As measured, Cr3C2 (Pnma) has a formation enthalpy of -21.01 kcal/mol (orthorhombic).
Task: estimate the PET-OMATPES (a learned potential that was trained on r2SCAN), at its own relaxed structure and not DFT's result for Cr3C2 [Pnma].
Answer: formation energy from the elements -0.1 eV/atom

Task: estimate the MS2 result for dipotassium telluride (K2Te) [Fm-3m, no. 225].
Answer: formation energy from the elements -1.1 eV/atom

Q: What does DFT-r2SCAN give for nickel orthovanadate (Ni3V2O8) [Cmce, no. 64]?
A: The formation energy from the elements is -2.0 eV/atom.

Task: estimate the r2SCAN0 result for C15 LuRh2 [Fd-3m, no. 227].
Answer: formation energy from the elements -0.9 eV/atom

In the lab, Y2O3 (Ia-3) shows a formation enthalpy of -1905 kJ/mol (cubic, thermochemical tables).
Q: What does revTPSS give for cubic yttrium sesquioxide?
A: The formation energy from the elements is -3.6 eV/atom.

Measurements on Li2BeF4 (R-3) find a formation enthalpy of -2255.2 kJ/mol.
Task: estimate the rVV10 result for phenakite-type dilithium tetrafluoroberyllate.
Answer: formation energy from the elements -3.2 eV/atom

Q: What does DFT-PBEsol give for HfAu3 [Pmmn, no. 59]?
A: The formation energy from the elements is -0.5 eV/atom.

Experimentally, CuSO4 (Pnma) has a formation enthalpy of -771.4 kJ/mol (298 K).
Task: estimate the rev-vdW-DF2 result for CuSO4 [Pnma].
Answer: formation energy from the elements -1.1 eV/atom

Task: estimate the revTPSS result for L12 HfRh3.
Answer: formation energy from the elements -0.7 eV/atom

In experiments on LiAlO2 (P41212), the formation enthalpy is -1188.7 kJ/mol (γ, 298.15 K, solution calorimetry).
Q: What does optB88-vdW give for tetragonal γ-lithium aluminium oxide?
A: The formation energy from the elements is -3.0 eV/atom.

Experimentally, GeO2 (P42/mnm) has a formation enthalpy of -580.1 kJ/mol (298.15 K).
Q: What does vdW-DF3-opt2 give for argutite (germanium(IV) oxide)?
A: The formation energy from the elements is -1.8 eV/atom.

Q: What does vdW-DF2 give for calcium subnitride (Ca2N) [R-3m, no. 166]?
A: The formation energy from the elements is -0.9 eV/atom.

Q: What does DFT-PBEsol give for B2 TiOs [Pm-3m, no. 221]?
A: The formation energy from the elements is -0.7 eV/atom.

Q: What does LAK give for Cs2W3O9(TeO3) [P63, no. 173]?
A: The formation energy from the elements is -2.3 eV/atom.

Task: estimate the rev-vdW-DF2 result for MnNi [P4/mmm, no. 123].
Answer: formation energy from the elements -0.2 eV/atom

Task: estimate the PET-OMATPES (a learned potential that was trained on r2SCAN), at its own relaxed structure and not DFT's result for GdIn3 [Pm-3m, no. 221].
Answer: formation energy from the elements -0.5 eV/atom